Compound & Symmetry & System & Method & Remark & Result & expt. \\
\hline
tetragonal BFN & P4/mmm, #123 & (001) biaxial strain, ε = -3% & DFT-PBE & doubtful & E_strained − E_unstrained 21.39 meV atom⁻¹ & - \\
orthorhombic Rh-Co-Ni compound Rh2Co4Ni & Imm2, #44 & (100) biaxial strain, ε = -0.8% & DFT-PBE & - & magnetization M 1.1 μB/atom & - \\
monoclinic niobium nickel silicide (Nb7NiSi8) & Pm, #6 & - & rSCAN & doubtful: it includes the strain energy of another functional's geometry & formation energy per atom -0.5 eV/atom & - \\
rhombohedral yttrium aluminum nitride (Y3AlN4) & R-3m, #166 & constrained to the Y3ScN4 lattice & LAK & - & calculated minimum direct band gap 1.804 eV & - \\
B2 TiRu & Pm-3m & - & DFT-PBEsol & - & formation energy per atom -0.8 eV/atom & formation enthalpy = -154 kJ/mol, or -0.7981 eV/atom (calorimetry) \\
Sr2BN2Br & R-3m & -2% biaxial strain in the (0001) plane & DFT-PBEsol & - & E_strained − E_unstrained 5.376 meV atom⁻¹; average in-plane stress (σ_xx + σ_yy)/2 (tensile > 0) -1.997 GPa & - \\
tetragonal CSi3 & P-4m2, #115 & +0.75% shear, axes [100] and [001] & Tersoff (force field) & doubtful: it relaxed to a cell whose proportions differ from the given one's by over 8% & E_strained − E_unstrained 0.278 meV atom⁻¹; tangential stress 0.833 GPa & - \\
trigonal Tl2As2HfS6 & P-3, #147 & - & PET-MAD-S 1.6 (machine-learned potential) & without LO-TO splitting & top zone-centre optical mode 372 cm⁻¹ & - \\